[DFT (r2SCAN)] Ti5MoC3N3 [P3m1]: calculated E_gap = 0.00 eV
[DFT (LDA)] SnPtS2Te2 [P2/m], -2.4% uniaxial strain along [100] (remark: doubtful: it relaxed to a cell whose proportions differ from the given one's by over 8%): calculated E_gap = 0.00 eV
[evGW0@r2SCAN] In3AlAs4 [Pm]: calculated E_gap = 0.95 eV
[hybrid DFT (HSE06)] manganese disulphide [R-3m, #166], (0001) biaxial strain, ε = +3.6%: calculated E_gap = 0.16 eV; vs experimental value: unstrained MnS2 (Pa-3): band gap = 2.0 eV (approximate value quoted from Zhou et al.)
[HSE06+D3(BJ)] TeSe₂ [C2/m, #12], ε_biax = -4.5% in the (100) plane, all other strains zero: calculated E_gap = 1.10 eV
[hybrid DFT (HSE06)] Ag2HfSeTe2 [Cmc21]: calculated E_gap = 0.70 eV
[B3PW91] Li₂B₂ZrO₆ [R-3m, #166]: calculated E_gap = 5.11 eV
[hybrid DFT (HSE06)] MgBi2HfO6 [R3]: calculated E_gap = 4.38 eV
[DD-RSH-CAM] ZnCdSe2 [P3m1], 1 + 1 superlattice: calculated E_gap = 2.23 eV; vs experimental value: ZnCdSe2 (alloy, F-43m): band gap = 2.1 eV (experimental value quoted from Adachi's 2009 compilation)
[EV93] FrCsAgGaF₆ [F-43m, #216]: calculated E_gap = 3.39 eV
[hybrid DFT (HSE06)] Ga₂AlNP₂ [Imm2, #44]: calculated E_gap = 1.20 eV
[hybrid DFT (HSE06)] B₄PAsSb₂ [R3m, #160]: calculated E_gap = 1.10 eV